Simulation summary

AlB2InP4 (space group P3m1), biaxial ε∥ = -3%, (0001) plane / r2SCAN meta-GGA / a-axis length 3.471 Å / c-axis lattice parameter 12.39 Å / mass density 3.690 g/cm^3 / average nearest-neighbor distance ⟨dNN⟩ 2.113 Å / minimum distance from B to its nearest neighbors 1.957 Å / maximum first-shell B–neighbour separation r_max 2.099 Å
AgCuF8Ti (space group P3m1) / r2SCAN meta-GGA / a-axis length 6.366 Å / c-axis lattice parameter 4.033 Å / mass density 4.356 g/cm^3 / average nearest-neighbor distance ⟨dNN⟩ 1.925 Å / minimum distance from F to its nearest neighbors 1.860 Å / maximum first-shell F–neighbour separation r_max 2.025 Å
Mn2Ni5Si (space group Pbam) / r2SCAN meta-GGA / a-axis length 4.969 Å / unit-cell edge length b 9.821 Å / c-axis lattice parameter 3.710 Å / mass density 7.913 g/cm^3 / average nearest-neighbor distance ⟨dNN⟩ 2.420 Å
HfN2Ti3 (space group P4mm), +0.75% uniaxial deformation along [001] / r2SCAN meta-GGA / a-axis length 3.119 Å / c-axis lattice parameter 8.060 Å / mass density 7.413 g/cm^3 / average nearest-neighbor distance ⟨dNN⟩ 2.101 Å / minimum distance from Ti to its nearest neighbors 2.020 Å / maximum first-shell Ti–neighbour separation r_max 2.208 Å
UIrSi (space group Pnma), +0.5% biaxial strain in the (001) plane / DFT (PBEsol) / a-axis length 6.645 Å / unit-cell edge length b 4.246 Å / c-axis lattice parameter 7.395 Å / mass density 14.59 g/cm^3 / average nearest-neighbor distance ⟨dNN⟩ 2.588 Å / minimum distance from U to its nearest neighbors 2.804 Å
tetragonal rutile O2V / r2SCAN meta-GGA / a-axis length 4.544 Å / c-axis lattice parameter 2.837 Å / mass density 4.702 g/cm^3 / average nearest-neighbor distance ⟨dNN⟩ 1.914 Å / minimum distance from V to its nearest neighbors 1.914 Å / maximum first-shell V–neighbour separation r_max 1.929 Å; vs experimental value: a = 4.554, c = 2.856 Å (rutile, high-temperature metallic phase), density = 4.65 g/cm³ (tetragonal, theoretical density)
Cd2GaLiS4 (space group I-4), biaxial ε∥ = +3%, (001) plane / HSE06 hybrid DFT / a-axis length 5.813 Å / c-axis lattice parameter 10.90 Å / mass density 3.874 g/cm^3 / average nearest-neighbor distance ⟨dNN⟩ 2.386 Å / minimum distance from S to its nearest neighbors 2.302 Å / maximum first-shell S–neighbour separation r_max 2.590 Å
CuNi4Pt4 (space group I4/mmm), biaxial ε∥ = +1.5%, (110) plane / DFT (PBEsol) / a-axis length 7.896 Å / c-axis lattice parameter 3.724 Å / mass density 15.44 g/cm^3 / average nearest-neighbor distance ⟨dNN⟩ 2.566 Å / minimum distance from Cu to its nearest neighbors 2.609 Å / maximum first-shell Cu–neighbour separation r_max 2.696 Å
Au2U (space group P6/mmm) / DFT (PBEsol) (remark: not the ground state) / a-axis length 4.791 Å / c-axis lattice parameter 2.931 Å / mass density 18.01 g/cm^3 / average nearest-neighbor distance ⟨dNN⟩ 2.821 Å; vs experimental value: a = 4.756, c = 3.11 Å (diffraction)
Mo5Ag3Ni2 (space group Cm), at 10 GPa / r2SCAN meta-GGA / a-axis length 10.63 Å / unit-cell edge length b 2.603 Å / c-axis lattice parameter 10.42 Å / mass density 10.63 g/cm^3 / average nearest-neighbor distance ⟨dNN⟩ 2.570 Å / mean Ag-site bond distance (CN = 12) 2.760 Å
GeI2La2 (space group R-3m), at p = 6 GPa / rev-vdW-DF2 / a-axis length 4.261 Å / c-axis lattice parameter 30.53 Å / mass density 6.271 g/cm^3 / average nearest-neighbor distance ⟨dNN⟩ 3.063 Å / minimum distance from I to its nearest neighbors 3.192 Å / maximum first-shell I–neighbour separation r_max 3.192 Å; vs experimental value: GeI2La2 (3-layer polytype, R-3m) at ambient pressure: a = 4.465, c = 32.591 Å (diffraction)
Pb5S2SeTe2 (space group I4mm), +1% biaxial strain in the (110) plane / r2SCAN meta-GGA / a-axis length 4.438 Å / c-axis lattice parameter 32.37 Å / mass density 7.470 g/cm^3 / average nearest-neighbor distance ⟨dNN⟩ 2.928 Å / minimum distance from Te to its nearest neighbors 3.082 Å / maximum first-shell Te–neighbour separation r_max 3.649 Å